{"formula": "V2W", "sg": "P63/mmc", "case": "(10-10) surface, 12.7 Å film", "xc": "LDA", "E_vac − E_F [eV]": 4.7}
{"formula": "Ti-Nb-V compound TiNbV₄", "sg": "F4̄3m, no. 216", "case": "point defect W_Nb, substitution level 1/4", "xc": "PBEsol", "substitution energy E_sub [eV]": -0.2}
{"formula": "magnesium cadmium zinc sulfide (MgCd₃Zn₂S₆)", "sg": "P31m, no. 157", "xc": "PBEsol", "elastic stiffness constant C13 [GPa]": 45.80, "elastic stiffness constant C33 [GPa]": 111.9, "elastic stiffness constant C44 [GPa]": 18.49, "Poisson's ratio (Hill)": 0.353, "isotropic aggregate V_P [km s⁻¹]": 4.688, "shear sound speed (polycrystalline) [km s⁻¹]": 2.235}
{"formula": "barium niobium oxide (Ba₂Nb₅O₉)", "sg": "P4/mmm, no. 123", "case": "point defect W_Nb (5-fold site), substitution level 1/10", "xc": "LDA", "remark": "doubtful", "N(E) within ~0.4 eV of E_F [states/eV per atom]": 0.218}
{"formula": "NbWMo2", "sg": "F-43m", "case": "(110) surface, 4.5 Å film", "xc": "MACE-MPA-0 (machine-learned potential)", "specific surface energy [J m⁻²]": 2.6}
{"formula": "Ca5VO6", "sg": "C2/m", "case": "neutral Ca vacancy (site 1 of 3), 36-atom cell", "xc": "PBEsol", "remark": "not the ground state", "total magnetization of the cell [Bohr magnetons]": 7, "largest atomic spin magnetic moment [Bohr magnetons]": 1.857}
{"formula": "niobium molybdenum nitride (NbMo₃N₄)", "sg": "P3m1, no. 156", "case": "point defect W_Nb (site 1 of 2), with 16.7% tungsten", "xc": "r2SCAN", "N(E) within ~0.4 eV of E_F [states/eV per atom]": 0.352}
{"formula": "Ga₂Te₅ (digallium pentatelluride)", "sg": "C2/m, no. 12", "case": "freestanding sheet, layer count 2", "xc": "PET-OMAD-S+D3(BJ) (machine-learned potential)", "cleavage energy [J m⁻²]": 0.7}
{"formula": "cobalt palladium antimonide (CoPdSb₂)", "sg": "P3̄m1, no. 164", "xc": "GAM", "N(E) within ~0.4 eV of E_F [states/eV per atom]": 0.648}
{"formula": "SrWO₄ (strontium tungsten oxide)", "case": "(010)-oriented film, thickness t ≈ 12 Å (ordered-cell indices), S substitution at the outermost O sites", "xc": "WC", "E_vac − E_VBM [eV]": 6.3}
{"formula": "chalcopyrite cadmium germanium diphosphide", "sg": "I4̄2d, no. 122", "case": "point defect As_P, substitution level 1/16", "xc": "PBEsol", "substitution energy E_sub [eV]": 0.1}
{"formula": "Zr-Ni-Zn-Al compound Zr₂Ni₄ZnAl", "sg": "P3̄m1, no. 164", "case": "(101̄0) slab, 14.1 Å thick film", "xc": "HSE06", "theoretical bandgap [eV]": 0.0}
{"formula": "TaTiW4Re8", "sg": "Amm2", "xc": "MACE-MPA-0 (machine-learned potential)", "formation energy from the elements [eV per atom]": 0.0}
{"formula": "Ir-Rh compound IrRh₃", "sg": "I4/mmm, no. 139", "case": "point defect Mn_Rh (site 1 of 2), substitution level 1/24", "xc": "r2SCAN+rVV10", "remark": "doubtful", "total magnetization of the cell [Bohr magnetons]": 3.679}
{"formula": "Zr-Ti-Pd-In compound ZrTiPdIn", "sg": "P4mm, no. 99", "case": "(110) slab, 6.4 Å thick film", "xc": "r2SCAN", "N(E) within ~0.2 eV of E_F [states/eV per atom]": 0.762}
{"formula": "tolbachite (cupric chloride)", "experiment": "a = 6.897, b = 3.296, c = 6.816 Å (monoclinic layered, 293 K, x-ray powder diffraction, on the paper's own axes), density 3.4 g/cm³ (tolbachite)", "xc": "rev-vdW-DF2", "unit cell dimension a [Å]": 6.839, "cell length b [Å]": 3.316, "length of lattice vector c [Å]": 6.531, "crystallographic density D_x [g/cm3]": 3.473, "mean NN distance [Å]": 2.286, "lattice angle β of the conventional cell [degrees]": 119.8}
{"formula": "cadmium mercury telluride (CdHg₄Te₅)", "sg": "I4̄, no. 82", "case": "point defect Teᵢ (q = 0), calculated in a cell of 30 atoms", "xc": "r2SCAN", "displacement d_max of the most displaced host atom [Å]": 1.388}
{"formula": "Sr₂SbBr", "sg": "R3̄m, no. 166", "xc": "PET-MAD-S 1.6 (machine-learned potential)", "bulk modulus K [GPa]": 26}
{"formula": "CoTe (cobalt monotelluride)", "sg": "P4/nmm, no. 129", "case": "point defect Fe_Co, substitution level 1/16", "xc": "r2SCAN", "N(E) within ~0.4 eV of E_F [states/eV per atom]": 0.714, "spin polarization around the Fermi energy [%]": -19.34, "total magnetization of the cell [Bohr magnetons]": 30.2, "largest atomic spin magnetic moment [Bohr magnetons]": 3.015}
{"formula": "MgZnSSe", "sg": "P63mc", "case": "neutral Mg-on-Zn antisite, 32-atom cell", "xc": "r2SCAN", "theoretical maximum gap around the Fermi energy [eV]": 2.693, "theoretical HOMO-LUMO energy gap ΔE_HL [eV]": 2.693}
{"formula": "HgZn4S5", "sg": "I-4", "case": "neutral H interstitial, 30-atom cell, from the pure elements", "xc": "SevenNet-l3i5 (machine-learned potential)", "formation energy [eV]": 0.8}
{"formula": "Fe-Co-Pt-Ni compound FeCo₂Pt₃Ni₂", "sg": "P4mm, no. 99", "xc": "EAM (force field)", "remark": "doubtful: it relaxed to a cell whose proportions differ from the given one's by over 8%; without LO-TO splitting", "highest-frequency Γ mode without LO–TO splitting [cm⁻¹]": 308}
{"formula": "YSc2Hf3CN5", "sg": "Cm", "xc": "PET-OMAD-S (machine-learned potential)", "atomic volume [Å^3/atom]": 12}
{"formula": "FeAl (iron monoaluminide)", "sg": "Imma, no. 74", "xc": "rMS-RPBEl", "total magnetic moment per atom [μB per atom]": 1.0}
{"formula": "AlPS₄ (aluminium thiophosphate)", "sg": "C2/m, no. 12", "case": "freestanding sheet, layer count 2", "xc": "HLE16", "directionally averaged hole effective mass (harmonic mean) [m0]": 1.477}
{"formula": "HfZr2NbN4", "sg": "R3m", "case": "(11-20) surface, 4.8 Å film", "xc": "HSE06", "theoretical bandgap [eV]": 0.0}
{"formula": "K₂NaLiAg₄I₈", "sg": "P222, no. 16", "xc": "PET-OMAD-S+D3(BJ) (machine-learned potential)", "highest phonon frequency at q = 0 for the cell used in the calculation [cm⁻¹]": 285.4}
{"formula": "SnGeSeTe", "sg": "R3m", "case": "neutral Te-on-Sn antisite, 28-atom cell", "xc": "r2SCAN", "remark": "doubtful", "total magnetization of the cell [Bohr magnetons]": 2, "largest atomic spin magnetic moment [Bohr magnetons]": 0.603}
{"formula": "Lu-Au-In compound Lu₂Au₂In", "sg": "P4/mbm, no. 127", "case": "point defect Zn_Au, substitution level 1/12", "xc": "HSE06", "substitution energy E_sub [eV]": 1.0}
{"formula": "CaCu2Al", "sg": "P63/mmc", "xc": "PET-OMAD-S (machine-learned potential)", "formation energy from the elements [eV per atom]": -0.2}
{"formula": "yttrium niobium oxide (Y₃NbO₇)", "sg": "C222₁, no. 20", "case": "point defect V_Nb (q = 0), calculated in a cell of 44 atoms", "xc": "ωB97X", "theoretical HOMO-LUMO energy gap ΔE_HL [eV]": 4.832, "total magnetization of the cell [Bohr magnetons]": 5, "largest atomic spin magnetic moment [Bohr magnetons]": 0.892}
{"formula": "rock salt plutonium antimonide", "case": "(001) slab, 15.4 Å thick film", "xc": "PBEsol", "total magnetic moment per atom [μB per atom]": 2.5}